Simulation summary

Formula  Space group  System  Method  Remark  Result  experimental value
orthorhombic AlAu3Sr2Zn4  C222, No. 21  -  HSE  -  density of states within about 0.4 eV of the Fermi level 0.382 states/eV per atom  -
orthorhombic LaTiO3  Pnma  -  HSE  doubtful: the cells may be in different spin or electronic states, so their differences needn't come from the stated change  density of states within about 0.4 eV of the Fermi level 0.344 states/eV per atom  -
monoclinic Cu2MgS2Se2Si  C2, No. 5  -  vdW-DF-C09  -  calculated widest gap near the Fermi level 1.395 eV; calculated gap between filled and empty levels 1.395 eV  -
rhombohedral Li2O6TeTi  R3, No. 146  Zn_Li (3-fold site), 1 in every 8 substituted  r²SCAN  -  substitution energy 2.19 eV  -
cubic In2NSc6  Fm-3m, No. 225  -  HSEsol  -  density of states within about 0.4 eV of the Fermi level 0.716 states/eV per atom  -
monoclinic ordered CaS0.8Se0.2  C2/m, No. 12  (010) slab, 8.0 Å thick film  PBEsol+D3  -  electron affinity 1.94 eV  -
wurtzite cadmium monoxide  P6_3mc, No. 186  -  HSE  -  volume 16.5 Å³ per atom  CdO (Fm-3m): volume = 12.95 Å³/atom (diffraction)
tetragonal AlPb2Ti5  I4/mcm, No. 140  (101) slab, 9.3 Å thick film  HSE  -  calculated band gap 0.00 eV  -
hexagonal AgCuZr  P-6m2, No. 187  C_i^{×}, 36-site supercell  r²SCAN  -  largest shift of a host atom 0.329 Å  -
monoclinic Bi6S4Se2Te3  Cm, No. 8  -  rev-vdW-DF2  -  energy of mixing from Bi2Se2Te and Bi2S2Te in the R-3m structure 0.616 meV/atom; hole mass (harmonic mean over directions) 0.511 m_e  -
tetragonal PbTiO3  P4mm  Re substituting for Pb, 1 in 8  r²SCAN  -  lattice constant a 3.878 Å; lattice constant c 4.408 Å; mean distance from the doped site to its 8 nearest neighbours 2.454 Å; change in volume per atom 0.051 %  -
trigonal IrMg3Zn8  P3m1, No. 156  Ag_Mg (next to 4 Mg and 12 Zn), 1 in every 9 substituted  r²SCAN  -  substitution energy -0.01 eV  -